DFT results

Cd$_5$Hg$_2$S$_7$ (I$\bar{4}$m2) by SevenNet-0 (machine-learned potential) → elastic tensor component C$_{44}$ 17.16 GPa, Voigt-Reuss-Hill Poisson ratio ν$_{VRH}$ 0.401, polycrystalline P-wave velocity 3.455 km/s, polycrystalline shear wave velocity 1.408 km/s, elastic-constant Debye temperature T$_D$ 159.1 K
Al$_4$Co$_3$Cu (P2/m), +3.6% strain along the [001] axis, no transverse cell relaxation by DFT-LDA → density of states N(E) averaged over approximately E$_F$ ± 0.2 eV 0.533 states/eV per atom
Ag$_2$CaCuF$_8$ (I$\bar{4}$) by r²SCAN → net spin moment 0.08 Bohr magnetons per atom
C15 ScAl2 (Fd-3m) by MACE-MPA-0 (machine-learned potential) → atomic volume 18.3 Å³/atom
La$_2$MgO$_6$Zr (R$\bar{3}$), +1.5% (0001) biaxial strain, out-of-plane dimension fixed by GGA-PBEsol → hole effective mass m$_h$* harmonically averaged over directions 1.118 m_0, median photon energy hν for optical transitions 7.900 eV, energy relative to the unstrained structure 6.621 meV per atom, mean biaxial stress (tension positive) 5.663 GPa
ZrRuSb (P31m) by PET-OMat-S (machine-learned potential) → lowest optical phonon frequency at Γ (imaginary shown as negative) 65.34 cm^-1
SrPd2SnP (I4mm) by LDA (VWN) → density of states N(E) averaged over approximately E$_F$ ± 0.2 eV 0.466 states/eV per atom
HLiSeZn (R$\bar{3}$m) by GGA-PBEsol → atomic volume 15.5 Å³/atom
B$_2$Fe$_5$Hf (Immm) by r²SCAN → atomic volume 11.0 Å³/atom
Ca$_3$HfRh$_8$ (P3m1) by HSE → calculated band-gap energy 0.00 eV
La$_2$NiO$_{12}$Sr$_2$W$_2$ (R$\bar{3}$m), 20 GPa by r²SCAN → net spin moment 0.11 Bohr magnetons per atom; vs experiment: La2NiO12Sr2W2 (R-3) at ambient pressure: saturation moment per atom = 0.1016 μB (powder, 2 K, SQUID saturation magnetization)
Ag$_2$CoRu$_2$ (R3m) by GGA-PBEsol → calculated band-gap energy 0.00 eV
Li$_3$O$_4$V (P2/c), under uniaxial strain of -1% in the [010] direction by DFT-LDA → electron effective mass 3.17 m_0
Ba2CoHgO4 (P2/m) by GGA-PBEsol → elastic-constant Debye temperature T$_D$ 193.4 K
LaCoNb2O7Br (P4/mmm), -0.75% biaxial strain in the (001) plane by HSE → net spin moment 0.25 Bohr magnetons per atom
CuPt$_4$Ti (F$\bar{4}$3m) by HSE (remark: doubtful: it includes the strain energy of another functional's geometry) → heat of formation -0.32 eV/atom
Al$_4$Ru$_3$ (R$\bar{3}$m) by MS2 → density of states N(E) averaged over approximately E$_F$ ± 0.2 eV 0.393 states/eV per atom
SO2 (Aea2), at 1 GPa by HSE06+D3 → calculated E$_g$^dir 5.080 eV, hole effective mass m$_h$* harmonically averaged over directions 1.757 m_0
CoHfSi$_2$V (I$\bar{4}$m2) by HSE → calculated band-gap energy 0.00 eV
Be$_4$Cd$_2$Se$_3$Te$_3$ (P3m1) by r²SCAN0 → calculated E$_g$^dir 2.218 eV
BaPb$_3$ (R$\bar{3}$m), (0001) biaxial strain, ε = -0.8% by GGA-PBEsol → atomic volume 32.1 Å³/atom
FePd$_3$Pt$_5$ (Imm2), magnetic ordering: ferromagnetic by TASK → calculated band-gap energy 0.00 eV
C$_{20}$H$_{10}$N$_4$S$_2$ (P$\bar{1}$), 3 GPa by HSE06+D3(BJ) → atomic volume 9.6 Å³/atom
PtRh$_4$ (I4/m) by SevenNet-0 (machine-learned potential) → elastic tensor component C$_{44}$ 95.04 GPa, Voigt-Reuss-Hill Poisson ratio ν$_{VRH}$ 0.385, polycrystalline P-wave velocity 4.909 km/s, polycrystalline shear wave velocity 2.124 km/s, elastic-constant Debye temperature T$_D$ 292.6 K
C$_3$Ge$_3$Si$_4$ (Cm), (100) biaxial strain, ε = +1.5% by GFN1-xTB (tight binding) → energy relative to the unstrained structure 4.604 meV per atom, mean biaxial stress (tension positive) 3.207 GPa
Ge$_4$Mn$_2$SeTe$_5$ (C2/m) by SevenNet-0 (machine-learned potential) (remark: not the ground state) → shear modulus (VRH average) 24.41 GPa, VRH-averaged elastic modulus E 61.31 GPa, Voigt-Reuss-Hill Poisson ratio ν$_{VRH}$ 0.256, polycrystalline P-wave velocity 3.522 km/s, polycrystalline shear wave velocity 2.017 km/s, elastic-constant Debye temperature T$_D$ 225.9 K
BInNSb (P3m1) by rev-vdW-DF2 → atomic volume 17.7 Å³/atom
V2CoPd9 (P4/mmm) by PET-OMat-S (machine-learned potential) (remark: without LO-TO splitting) → ω$_{max}$(Γ) 210 cm^-1
C$_6$Cu$_3$FeN$_6$ (P$\bar{3}$1m) by HSE → maximum local spin moment 0.929 Bohr magnetons
2H-WS2 (P63/mmc), +1.2% shear strain between [11-20] and [1-100] by rev-vdW-DF2 (remark: doubtful) → electron effective mass 0.53 m_0
N$_4$Rb$_2$TiW (I$\bar{4}$), cell parameters taken from K$_2$TiWN$_4$ by HSE → calculated E$_g$^dir 3.047 eV, elastic tensor component C$_{11}$ 148.8 GPa, elastic tensor component C$_{12}$ 48.14 GPa, elastic tensor component C$_{13}$ 61.75 GPa, elastic tensor component C$_{33}$ 99.70 GPa, elastic tensor component C$_{44}$ -31.96 GPa
Fr$_9$P$_2$Sb (Immm) by r²SCAN → heat of formation -0.25 eV/atom